First-principles data

Calculations on Ta2W3C2N3 in Pm with SevenNet-l3i5 (machine-learned potential) yield a lowest zone-centre optic mode frequency (negative when imaginary) of 54.58 cm-1.
Calculations on SnSSe in P3m1 with PBE+D3(BJ) yield an enthalpy of formation of -0.45 eV/atom.
With GGA-PBEsol, we obtain for Pb2TiSiO6 in P4/mmm a bulk modulus K of 197 GPa.
Calculations on the calcium ruthenium tin oxide Ca2RuSnO6 in P4/mmm (fixed Pb2RuSnO6 cell) with GGA-PBE yield a magnetic moment per atom of 0.20 μB per atom.
With revPBE, we obtain for the zirconium aluminum carbide Zr3Al3C5 in P63/mmc (under uniaxial strain of -1.5% in the [1-100] direction) a density of states N(E) averaged over approximately E_F ± 0.4 eV of 0.094 states/eV per atom.
With GGA-PBEsol, we obtain for rutile GeO2 (under uniaxial strain of -2.4% in the [001] direction) a lowest zone-centre optic mode frequency (negative when imaginary) of 142.7 cm-1, an average high-frequency dielectric constant of 4.293 and an orientationally averaged refractive index in the long-wavelength limit of 2.072. When unstrained GeO2 (P42/mnm) is measured, the electronic permittivity is 4.4 (along c). When unstrained GeO2 (tetragonal, rutile, P42/mnm) is measured, the refractive index is 2.05.
With MACE-MPA-0+D3(BJ) (machine-learned potential), we obtain for ScIn2GaO6 in R3 a Voigt–Reuss–Hill shear modulus of 69.85 GPa, a VRH Young's modulus of 184.0 GPa, an elastic tensor component C11 of 285.1 GPa, an elastic tensor component C12 of 141.7 GPa, an elastic tensor component C13 of 109.7 GPa and an elastic tensor component C33 of 231.5 GPa.
Calculations on the silver copper tin antimonide Ag10Cu2Sn3Sb in Pm (under uniaxial strain of -1.6% in the [010] direction) with r²SCAN yield a lattice parameter a of 6.067 angstrom, a cell parameter along the b axis of 4.632 angstrom, a cell length c of 10.34 angstrom, a D_calc of 9.624 g/cm^3, a mean NN distance of 2.863 angstrom and a distance from tin to the closest atom in its first coordination shell of 2.823 angstrom.
With SevenNet-l3i5 (machine-learned potential), we obtain for the vanadium cadmium germanide VCd2Ge in P4/mmm a volume of 18.5 Å^3/atom.
Calculations on ordered In0.75Ga0.25As in Pmm2 with MACE-MPA-0 (machine-learned potential) yield a volume of 28.2 Å^3/atom.
Calculations on the nickel lead sulfide Ni3Pb2S2 in R-3m ((0001) plane strained biaxially by +2%) with r²SCAN yield a lattice parameter a of 5.744 angstrom, a cell length c of 13.38 angstrom, a D_calc of 8.532 g/cm^3, a mean NN distance of 2.353 angstrom, a distance from sulfur to the closest atom in its first coordination shell of 2.165 angstrom and a largest S–ligand distance in the first coordination shell of 2.165 angstrom. Measurements on unstrained Ni3Pb2S2 (shandite (β), R-3m) find a = 5.576, c = 13.658 Å (298 K). Measurements on unstrained Ni3Pb2S2 (shandite, β, R-3m) find a density of 8.867 g/cm³ (298 K, X-ray density).
With SevenNet-l3i5 (machine-learned potential), we obtain for Ca3SiO in Pm-3m a volume of 21.1 Å^3/atom. In the lab, Ca3SiO (Pnma) shows a volume of 20.98 Å³/atom (diffraction).